Computed values

crystal, space group, case, lab value, functional, remark, cell volume per atom [A^3/atom]
CaPt3Al2, P6/mmm, -, -, PBEsol, -, 17.4
InNbCu4, F-43m, -, -, r²SCAN, -, 14.1
Co2N, Pnnm, "biaxial ε∥ = +2.4%, (001) plane", unstrained Co2N (Pnnm): volume = 9.52 Å³/atom (diffraction), PET-OMAD-S (machine-learned potential), -, 9.0
TiSiC2, R3m, -, -, HSE06, -, 11.6
InPbTe, R-3m, -, -, rVV10, -, 39.6
Cd4Hg2S4TeSe, P1, -, -, PBEsol, doubtful: it relaxed to a cell whose proportions differ from the given one's by over 8%, 26.9
Ba3SrAg4Te6, Cm, -, -, HSE06, -, 33.1
MgZr3, Pmmn, -, -, r²SCAN, -, 22.7
Mn5SbAs4, Immm, -, -, HSE06, -, 19.4
NbV2Si6, C222, -, -, r2SCAN+SOC, -, 13.2
Co2AlSi2, P-3m1, "biaxial ε∥ = -0.75%, (10-10) plane", -, r²SCAN, -, 11.9
WZnAl2, I-4m2, "biaxial ε∥ = -1%, (001) plane", -, PBEsol, -, 14.2